## Al2CrN3 (space group C2/m)
DFT-r2SCAN results
maximum zone-centre phonon frequency ω_max of the modelled cell: 755.4 cm^-1
largest local magnetic moment (spin contribution): 2.491 μB

## In2Al2AsSb3 (space group P3m1)
PBEsol+SOC results
formation energy: -0.12 eV/atom

## Nd₂PtPdP₂ (space group P6̄m2, hexagonal), on the lattice of La2PtPdP2
DFT-HSE06 results
net spin moment: 1.03 Bohr magnetons per atom

## CaTa₂O₆ (space group P4/mmm, tetragonal)
DFT-PBEsol results
computed Eg: 2.02 eV
lab value: CaTa2O6 (phase not stated): band gap 4.0 eV

## MgZnSSe (space group P-4m2)
DFT-r2SCAN results
formation energy: -1.22 eV/atom

## MgZn₂Te₃ (space group Cmc2₁, orthorhombic)
MACE-MPA-0 (machine-learned potential) results
remark: without LO-TO splitting
highest optical phonon frequency at Γ: 230 cm^-1

## Mg₂PbS₃ (space group P3̄m1, trigonal)
WC results
directionally averaged hole effective mass (harmonic mean): 0.396 m₀

## KNbS₃ (space group Amm2, orthorhombic)
DFT-r2SCAN results
remark: doubtful: it relaxed to a cell whose proportions differ from the given one's by over 8%
formation energy: -1.19 eV/atom

## CH₄ (space group I4̄3m, cubic), at 2 GPa
DD-r²SCANH results
computed Eg (direct): 12.70 eV

## BaSm2O3 (space group P-3m1)
DFT-PBEsol results
lowest zone-centre optic mode frequency (negative when imaginary): 78.18 cm^-1

## HgTe (space group P4₂/mnm, tetragonal)
HSE03 results
computed Eg: 0.00 eV
lab value: HgTe (zincblende, F-43m): band gap 0.0 eV (298 K, zero-gap, direct)

## Hf₂TaTiN₂ (space group Amm2, orthorhombic)
r²SCAN+D3(BJ) results
average DOS within approximately ±0.2 eV of the Fermi level: 0.383 states/eV per atom

## AlBP₂ (space group Pmn2₁, orthorhombic), +2.4% uniaxial strain along [001]
DFT-PBEsol results
strain-induced change in total energy: 5.618 meV per atom
tension-positive uniaxial stress: 4.838 GPa

## Mo3S3Se2Te (space group Cm), +0.75% biaxial strain in the (001) plane
r²SCAN+D3(BJ) results
remark: without LO-TO splitting
highest optical phonon frequency at Γ: 424 cm^-1

## CoAlSi (space group P2₁/m, monoclinic)
optB86b-vdW results
computed Eg: 0.00 eV

## L12 TaIr₃ (space group Pm3̄m, cubic), at 8 GPa
DFT-r2SCAN results
V/N: 14.5 Å^3/atom
lab value: TaIr3 (Pm-3m) at ambient pressure: volume 14.67 Å³/atom (diffraction)